Calculated properties

## Mg₃Pt₄Ga (P4/mmm, tetragonal)
MACE-MPA-0 (machine-learned potential) results
lowest optical phonon at the zone centre (negative if imaginary): 46.53 cm⁻¹

## orthorhombic iron disilicide, (100) in-plane biaxial strain of +3%, no out-of-plane cell relaxation
GLLB-SC results
theoretical band gap: 1.02 eV
measured: unstrained FeSi2 (β, Cmce): band gap = 0.85 eV (direct)

## Rb2TlAs (Amm2)
SevenNet-0 (machine-learned potential) results
shear modulus (Hill average): 5.07 GPa
Young's modulus (Hill average): 13.14 GPa
Poisson's ratio (Hill average): 0.297
longitudinal speed of sound in a polycrystal: 1.976 km/s
transverse speed of sound in a polycrystal: 1.062 km/s
elastic Debye temperature: 101.9 K

## lutecium (P6₃/mmc, hexagonal), +0.75% strain applied along the [112̄0] axis
HSE06 results
volume: 30.7 Å³ per atom
measured: unstrained Lu (P63/mmc): volume = 29.69 Å³/atom (diffraction)

## rocksalt burnt lime (Fm3̄m, cubic), (110) in-plane biaxial strain of -3.6%, no out-of-plane cell relaxation
rVV10 results
theoretical smallest direct gap: 3.821 eV
measured: unstrained CaO (Fm-3m): smallest direct gap = 7.08 eV (assigned to Γ though others put the least direct gap at X, at an unstated temperature)

## V2WO8 (P1), P1 order with 75% unlike pairs
EV93 results
hole mass (harmonic mean over directions): 2.177 m_e

## Ba₂Bi₂O₅ (P2₁/c, monoclinic)
LDA results
mean electron mass: 0.58 electron masses

## K₂BaTa₂O₇ (I4/mmm, tetragonal)
HLE17 results
mean electron mass: 0.51 electron masses

## Pd₄Cd₃ (R3̄, rhombohedral)
PET-OMAD-S (machine-learned potential) results
lowest optical phonon at the zone centre (negative if imaginary): 50.37 cm⁻¹

## Sc2Pd4ZnIn (C2)
PET-OMAD-S (machine-learned potential) results
energy of formation: -0.82 eV per atom

## Rb2CdGeSe4 (I-4)
GGA-PBEsol results
mean electron mass: 0.27 electron masses

## NaHg (Pm3̄m, cubic), at 4 GPa
r²SCAN results
density: 8.578 g/cm³
mean distance to the nearest neighbour: 3.041 Å
shortest distance from Hg to another atom: 3.041 Å